crystal & symmetry & theory & remark & net magnetic moment μ [Bohr magnetons per atom] & measured \\
\hline
hausmannite (manganese(II,III) oxide) & - & optB88-vdW & in its own antiferromagnetic order & 0.00 & saturation moment per atom 0.264 μB (body-centred tetragonal) \\
MgCu2-type ZrFe2 & - & r²SCAN+rVV10 & - & 1.18 & net moment 1.15 μB/atom (at 4.2 K, from the saturation magnetisation, on a single crystal) \\
fluorite europium(II) fluoride & - & HSE06+D3 & in its own antiferromagnetic order & 0.00 & - \\
Nb3Au & Pm-3n & LAK & - & 0.31 & - \\
spinel mercury chromium selenide & - & HSE & - & 0.86 & saturation moment per atom 0.806 μB (spinel) \\
TlAgSe2 & P-31m & HSE & - & 0.00 & - \\
Co2Si & Pnma & vdW-DF3-opt2 & - & 0.15 & - \\
Cu4O3 & I41/amd & MS2 & in its own antiferromagnetic order & 0.00 & - \\
rock-salt vanadium monoxide & Fm-3m & AM05 & in its own antiferromagnetic order & 0.00 & - \\
helvite (Be3Mn4Si3O12S) & - & PBE0 & in its own antiferromagnetic order & 0.00 & - \\
Mn3B4 & Immm & PBE+D3 & - & 0.29 & - \\
D03 triiron silicide & - & r²SCAN+D4 & - & 1.62 & saturation moment per atom 1.2 μB (DO3, extrapolated to 0 K) \\